Calculated properties

r²SCAN+SOC gives the PtAg2 (10-11) surface (P-3m1) (9.2 Å thick film) a calculated band gap E_g of 0.00 eV.
AM05 gives the Hf3Se (0 1 0) surface (Cmcm) (10.2 Å thick film) a calculated band gap E_g of 0.00 eV.
AM05 gives HfZr5Al2N2 (Amm2) a calculated band gap E_g of 0.00 eV.
HSE06 gives a (100) film of LaSnO (about 10 Å thick (on the ordered crystal's own axes), with Gd for the outermost La) a calculated band gap E_g of 0.00 eV.
BLYP predicts that the (100) surface of La4GaSb (C2/c) (4.1 Å film) has a calculated band gap E_g of 0.00 eV.
MVS predicts that BiSb7 (R3m) has a calculated band gap E_g of 0.00 eV.
GGA-PBEsol predicts that IrRh4Al5 (P4/mmm) has a calculated band gap E_g of 0.00 eV.
HSE12+SOC gives the (110) surface of ZrW2MoN2 (P4mm) (4.3 Å film) a calculated band gap E_g of 0.00 eV.
GGA-PBEsol gives Ag2Pd3Sn (C2/m) a calculated band gap E_g of 0.00 eV.
BEEF-vdW predicts that ScFeIrRh (F-43m) has a calculated band gap E_g of 0.00 eV.
EV93 predicts that CsCuF3 (P4/mbm) has a calculated band gap E_g of 0.00 eV.
HSE06 gives Ag4Cu3Al (R3m) a calculated band gap E_g of 0.00 eV.
HISS gives the AlB5N6 (1 0 0) surface (C2) (4.0 Å thick film) a calculated band gap E_g of 2.24 eV.
HSE06 gives ZnGeTe (P3m1) a calculated band gap E_g of 0.00 eV.
HSE12+SOC gives Nb3VN4 (P3m1) a calculated band gap E_g of 0.00 eV.
HSE06 gives the LaRhSn (10-10) surface (P-62m) (19.3 Å thick film) a calculated band gap E_g of 0.00 eV. When bulk LaRhSn (P-62m) is measured, the band gap is 0 eV (a metal, no gap).
r²SCAN+D3(BJ) gives HfVSe4 (P2_1/m) a calculated band gap E_g of 0.00 eV.
HSE06 gives the Pt8Al (1 0 0) surface (I4/mmm) (4.1 Å thick film) a calculated band gap E_g of 0.00 eV.
LDA predicts that CsCl-type TmCd (Pm-3m) has a calculated band gap E_g of 0.00 eV.
GGA-PBEsol gives the Ba3Pd2Ga2 (1 0 0) surface (Immm) (4.3 Å thick film) a calculated band gap E_g of 0.00 eV.
LDA gives Cu2HfP2 (P-3m1) a calculated band gap E_g of 0.00 eV.
PBEsol+DMFT predicts that the RhIn2 (1 1 1) surface (Fm-3m) (7.2 Å thick film) has a calculated band gap E_g of 0.00 eV.
HSE06 gives the KLi2AcBi2 (11-20) surface (P-3m1) (4.9 Å thick film) a calculated band gap E_g of 1.19 eV.
HSE06 gives the (110) surface of Mo3Cr (P4/mmm) (8.7 Å film) a calculated band gap E_g of 0.00 eV.